ordered Mo3Sn0.5Ge0.5 [P4/mmm] was studied in hybrid DFT (HSE06), where its calculated band-gap energy equals 0.00 eV.
Within DFT (r2SCAN), Mn2Fe3Ge (manganese iron germanide) [P6_3/mmc] is found to have a bulk modulus of 120 GPa.
Within DFT (PBEsol), Cu2Au3Sn intermetallic [Cmmm] is found to have a Debye temperature from elastic constants of 170.0 K.
C8H9NOS [P-1] (at 3 GPa) was studied in rVV10, where its calculated band-gap energy equals 3.13 eV.
IrGe [Pnma] was studied in DFT (r2SCAN), where its Debye temperature from elastic constants equals 297.2 K. Experiment gives it a Debye temperature of 160 K (polycrystal, calorimetric, T^3 term of normal-state low-temperature heat capacity).
SmAu2Ge2 (samarium gold germanide) [I4/mmm] was studied in PBEsol+SOC, where its N(E) within ~0.2 eV of EF equals 2.114 states/eV per atom, its max. atomic spin moment ms equals 5.397 Bohr magnetons and its largest single-atom μ_orb (magnitude) equals 2.018 Bohr magnetons.
Within DFT (PBEsol), CsKOsO4 (cesium potassium osmium oxide) [I-4] (remark: without LO-TO splitting) is found to have a highest optical phonon frequency at Γ of 879 cm-1.
Y4PdAu2Zn intermetallic [R-3m] was studied in r²SCAN+rVV10, where its N(E) within ~0.2 eV of EF equals 0.527 states/eV per atom.
Within DFT (r2SCAN), Mg6Si2NF [Fm-3m] is found to have a volume per atom of 15.5 Å³ per atom.
YZn3Al2 intermetallic [Cmmm] (on the lattice of YCu3Al2) was studied in BEEF-vdW, where its N(E) within ~0.2 eV of EF equals 0.433 states/eV per atom.
Cu3CaTe4 (copper calcium telluride) [P-43m] was studied in hybrid DFT (HSE06), where its N(E) within ~0.2 eV of EF equals 0.594 states/eV per atom.
Within PET-OMAD-S (machine-learned potential), Zr2V2C3 (zirconium vanadium carbide) [R3m] is found to have a volume per atom of 11.9 Å³ per atom.